Simulation summary

## GaLuO (space group P-3, trigonal)
DFT (r2SCAN) results
density: 9.16 g/cm^3
decomposition energy ΔEd (compound minus competing phases): 72 meV atom⁻¹
cohesive energy: 5.63 eV atom⁻¹
N(EF): 0.11 per eV per atom

## F6Hg2Mn (space group P-1, triclinic)
r2SCAN+U+rVV10 results
density: 7.34 g/cm^3
decomposition energy ΔEd (compound minus competing phases): 24 meV atom⁻¹

## BaO4SrZr (space group Pmmn, orthorhombic)
DFT (r2SCAN) results
mean atomic volume: 16.1 A^3/atom

## InCr2BS6 (space group P42/nnm)
r2SCAN+rVV10 results
calculated band gap Eg: 0.00 eV

## BiO2SbSe (space group I4mm, tetragonal)
r2SCAN+rVV10 results
net magnetic moment μ: 0.00 Bohr magnetons per atom

## LiMnO4V (space group Pnma, orthorhombic)
r2SCAN+U+rVV10 results
G: 38.5 GPa
E-modulus: 100 GPa

## orthorhombic InO4V
r2SCAN+rVV10 results
mean atomic volume: 13.3 A^3/atom
experiment: volume 13.53 Å³/atom (diffraction)

## MgMo2N4Zn (space group Pm, monoclinic)
hybrid DFT (HSE06) results
calculated band gap Eg: 1.29 eV

## Te2O4I (space group P-1)
r2SCAN+rVV10 results
mean atomic volume: 22.8 A^3/atom

## Pd2Au3 (space group P-3m1)
DFT (r2SCAN) results
B0: 165 GPa

## VCrBC (space group Cmcm)
DFT (r2SCAN) results
G: 218 GPa
E-modulus: 530 GPa

## Lu4Zr2MnCo9Si2 (space group P-3m1)
DFT (r2SCAN) results
net magnetic moment μ: 0.53 Bohr magnetons per atom